The (111) surface of Ag (space group Fm-3m) (4.7 Å film) was studied in WC (remark: doubtful), where its N(E) within ~0.2 eV of EF equals 0.296 states/eV per atom.
Within PET-MAD-S 1.6 (machine-learned potential), neutral antisite Sn on the Si sublattice (site 1 of 5) in SnSi5C4Ge2 (space group P1) (24 atoms per supercell, pure elements as reference) is found to have an energy of formation of 0.5 eV.
Within DFT (PBE), a neutral B-site vacancy (site 2 of 3) in hP12-WB2 (space group P63/mmc) (48 atoms per supercell) is found to have a N(E) within ~0.4 eV of EF of 0.276 states/eV per atom.
Within DFT (PBEsol), the AgCuAl2(110) surface (space group P4mm) (9.9 Å thick layer) is found to have a γ_surf of 1.2 J/m^2.
The (001) surface of MnP-type PtGe (space group Pnma) (9.1 Å film) was studied in DFT (LDA), where its N(E) within ~0.2 eV of EF equals 0.468 states/eV per atom.
the ZrTiGe2(11-20) surface (space group R-3m) (7.6 Å thick layer) was studied in revPBE, where its work function φ equals 4.0 eV.
A sheet of W2MoS4Se2 (space group Cm) (thickness 1 layer) was studied in MACE-MPA-0+D3(BJ) (machine-learned potential), where its energy of cleavage equals 0.5 J/m^2.
Within DFT (PBE), CdZnO2 (space group Cmmm) is found to have a mean atomic volume of 15 Å^3/atom.
Within DFT (PBE), a sheet of Sc2SeS2 (remark: doubtful) is found to have an E_vac − E_CBM of 5.2 eV.
the W2Mo(001) surface (space group Fmmm) (6.7 Å thick layer) was studied in DFT (PBE), where its N(E) within ~0.2 eV of EF equals 0.894 states/eV per atom.
the WC-type NbN(11-20) surface (7.4 Å thick layer) was studied in DFT (PBE), where its γ_surf equals 2.9 J/m^2.
ZnO (space group P42/mnm) was studied in DFT (LDA), where its heat of formation equals -1.7 eV per atom. As measured, ZnO (hexagonal, P63mc) has a formation enthalpy of -350.5 kJ/mol, or -1.816 eV/atom (298 K).
C on the N site (site 6 of 8) in GeSi2N4 (space group Pm) (1/16 substitution) was studied in DFT (PBE), where its a equals 7.827 angstrom, its lattice parameter b equals 3.003 angstrom, its unit cell dimension c equals 7.854 angstrom, its average distance from the impurity site to the 3 nearest atoms equals 1.833 angstrom and its change in cell volume per atom equals 1.305 %.
Within PBE+D3(BJ), a sheet of Al2TeSe (space group R3m) (thickness 1 layer) (remark: doubtful) is found to have a VBM depth below vacuum of 5.3 eV.
Within LAK, a neutral C interstitial in Pt3Cd (space group Pm-3m) (32-atom cell) is found to have a N(E) within ~0.4 eV of EF of 0.722 states/eV per atom.
K2TaSbO6 (space group P4/mmm) was studied in hybrid DFT (HSE06), where its computed largest energy gap near the Fermi level equals 2.234 eV and its computed energy separation between the highest filled and lowest empty states equals 2.234 eV.
Within LDA (VWN), the Mo(110) surface (11.1 Å thick layer) is found to have a N(E) within ~0.2 eV of EF of 0.838 states/eV per atom.
Mg3ZnO4 (space group Pm-3m) was studied in DFT (r2SCAN), where its computed largest energy gap near the Fermi level equals 2.988 eV and its computed energy separation between the highest filled and lowest empty states equals 2.988 eV.
Within HSE06@PBE, Ba2ZrSnO6 (space group Fm-3m) is found to have a computed largest energy gap near the Fermi level of 6.062 eV and a computed energy separation between the highest filled and lowest empty states of 6.062 eV. In experiments on BaZr0.5Sn0.5O3 (alloy, Pm-3m), the band gap is 4.2 eV (UV-vis diffuse reflectance at room temperature).
Within PET-OMat-S (machine-learned potential), the delafossite AgInO2(11-20) surface (6.6 Å thick layer) is found to have a γ_surf of 0.8 J/m^2.
Mn2CoIrSi2 (space group Pmc21) was studied in r2SCAN+rVV10, where its N(E) within ~0.4 eV of EF equals 0.387 states/eV per atom, its spin polarization near EF equals -26.09 % and its maximum local spin moment equals 3.422 Bohr magnetons.
A sheet of In3GaTeSe3 (space group Cm) (2 ML) was studied in PBE+D3(BJ), where its average distance from each atom to its closest neighbor equals 2.623 angstrom, its thickness between the outermost atoms equals 13.91 angstrom and its mean layer spacing equals 8.407 angstrom.
Within DFT (r2SCAN), Cd on the Mg site in MgZnSiGeO6 (space group R3) (1/4 substitution) is found to have a substitution energy E_sub of 4.2 eV.
Cl substituting for O in cubic SrTiO3 (space group Pm-3m) (1 in 24) was studied in DFT (PBEsol), where its average distance from the impurity site to the 2 nearest atoms equals 2.243 angstrom and its change in cell volume per atom equals 3.286 %.